First-principles data

crystal	space group	case	theory	remark	result	experiment
D022 TiAl3	No. 139	biaxially strained by +1.5% in the (001) plane	DFT (PBEsol)	-	calculated band gap 0.0 eV	unstrained TiAl3 (phase not stated): band gap = 0 eV (metallic, no gap)
YAg2B2C	No. 139	-	DFT (PBE)	doubtful: it includes the strain energy of another functional's geometry	energy of formation -0.1 eV per atom	-
Sr2ZnN2	I4/mmm	at 20 GPa	HSE06@PBE	-	calculated smallest direct gap 1.660 eV	-
alpha-GeTe	R3m	-	PET-OMAD-S (machine-learned potential)	-	mean lattice thermal conductivity at 300 K 5.966 W/(m K); lattice thermal conductivity across the c axis at 300 K 6.097 W/(m K); lattice thermal conductivity along the c axis at 300 K 5.703 W/(m K); mean lattice thermal conductivity at 300 K with a single isotope of each element 6.130 W/(m K)	thermal conductivity = 8 W/(m K) (300 K), thermal conductivity = 7 W/(m K) (300 K)
RhO2	P42/mnm	at 6 GPa	DFT (PBEsol)	-	resistivity at 300 K 10 μΩ cm	RhO2 (P42/mnm): resistivity = 80 μΩ cm (film, 295 K)
rock-salt TaC	Fm-3m	-	DFT (PBEsol)	-	density of states within about 0.2 eV of the Fermi level 0.311 states/eV per atom; mean Fermi velocity 9.643 10⁵ m/s; Drude plasma energy (mean over directions) 8.320 eV; resistivity times mean free path, ρλ (mean over directions) 6.901 10⁻¹⁶ Ω m²	plasma energy = 7.9 eV (fit to optical phase data)
B2NP	No. 115	-	DFT (PBEsol)	doubtful: the gap is so narrow that the bands may be inverted	hole mass (harmonic mean over directions) 0.246 m_e	-
ordered LiI0.875Cl0.125	No. 225	-	SevenNet-0 (machine-learned potential)	doubtful: the cell and its end members may not have kept one structure	energy of mixing from LiCl and LiI in the Fm-3m structure 20.58 meV/atom	-